V$_2$Hf$_2$Si$_3$Ge (space group Pm, No. 6); PET-MAD-S 1.6 (machine-learned potential); mean atomic volume 15.3 Å3/atom
InTiO$_3$ (space group R3c, No. 161); LDA; mean atomic volume 11.0 Å3/atom
Rb2CdSe2O6 (space group R-3m); LDA; mean atomic volume 16.4 Å3/atom [experiment: volume = 17.07 Å³/atom (298 K, diffraction)]
LiBiSe3 (space group R-3c); MACE-MPA-0 (machine-learned potential) (remark: doubtful: it relaxed to a cell whose proportions differ from the given one's by over 8%); mean atomic volume 26.0 Å3/atom